DFT results

1. Pb4GeSe3Te2 [R3m]: HSE atomic volume 29.8 Å3/atom
2. Na2CdSbH [P4/mmm]: SCAN atomic volume 19.3 Å3/atom
3. Cs4K2Rb2SeS3 [Fmm2]: HISS atomic volume 42.0 Å3/atom
4. HgMg4STe4 [R3m]: r²SCAN atomic volume 31.8 Å3/atom
5. RbKTeSe [P3m1]: SOGGA11 atomic volume 52.8 Å3/atom
6. ZrTiSi2O8 [I-4m2]: HSEsol atomic volume 10.1 Å3/atom
7. Ti7AlN2 [Fm-3m]: GGA-PBEsol atomic volume 13.9 Å3/atom
8. CsNaMoCl6 [P312]: GGA-PBEsol atomic volume 33.2 Å3/atom
9. TiNbCAs [P63mc]: HSE12+SOC atomic volume 13.5 Å3/atom
10. Pt6CuSb [Fm-3m]: SG4 atomic volume 15.2 Å3/atom
11. Cu2InGaS4 [I-42m]: PET-OMat-S (machine-learned potential) atomic volume 20.3 Å3/atom
12. CrCu3Te4 [P-43m]: GGA-PBEsol atomic volume 24.5 Å3/atom
13. BaZnGe [P63/mmc], (0001) biaxial strain, ε = +0.8%: r²SCAN atomic volume 27.9 Å3/atom [measured: unstrained BaZnGe (P63/mmc): volume 27.68 Å³/atom (diffraction)]
14. InAl4As4Bi [R3m]: DFT-LDA atomic volume 25.3 Å3/atom
15. Ba2TaNbO6 [Fm-3m]: GGA-PBEsol atomic volume 13.5 Å3/atom
16. 2H-BaNiO3 [P63/mmc], (10-10) biaxial strain, ε = -0.75%: GGA-PBEsol atomic volume 12.8 Å3/atom [measured: unstrained BaNiO3 (P63/mmc): volume 13.20 Å³/atom (diffraction)]
17. Sn2C3Si3 [R3m]: HSE atomic volume 16.7 Å3/atom
18. SrGeF6 [Fm-3m]: PET-MAD-S 1.6 (machine-learned potential) atomic volume 18.7 Å3/atom
19. Pt7Ni2 [P-31m], (11-20) biaxial strain, ε = +0.8%: HSE12s (remark: doubtful) atomic volume 14.8 Å3/atom
20. SnGeSi [Cm]: GFN1-xTB (tight binding) atomic volume 25.7 Å3/atom
21. Cs3Ag3P2 [R-3m]: r²SCAN atomic volume 31.9 Å3/atom
22. Zr2Cd [I4/mmm]: r²SCAN atomic volume 22.3 Å3/atom
23. SrGeN2O8 [C2/m]: CAM-B3LYP atomic volume 10.7 Å3/atom
24. Al4NSb3 [I-42m]: MACE-MPA-0 (machine-learned potential) atomic volume 23.4 Å3/atom
25. Ta4Ni5Ir3 [C2/m]: HSEsol atomic volume 13.5 Å3/atom
26. Ga2AlP3 [I-4m2], +2% biaxial strain in the (001) plane: GGA-PBEsol atomic volume 20.6 Å3/atom
27. TaAl [P-6m2]: EAM (force field) (remark: doubtful: it relaxed to a cell whose proportions differ from the given one's by over 8%) atomic volume 17.6 Å3/atom
28. In4GaSb5 [I-4]: PET-MAD-S 1.6 (machine-learned potential) atomic volume 33.7 Å3/atom
29. Zn2ZrTiO6 [R3]: SevenNet-l3i5+D3(BJ) (machine-learned potential) atomic volume 11.1 Å3/atom
30. Cu2CrS4 [P-42m], (001) biaxial strain, ε = +1%: r2SCAN+rVV10 atomic volume 20.1 Å3/atom
31. CaScCu2Ga2 [P-3m1]: HISS atomic volume 18.9 Å3/atom
32. CsBi2F7 [Cmmm], at 7.5 GPa: AM05 atomic volume 17.6 Å3/atom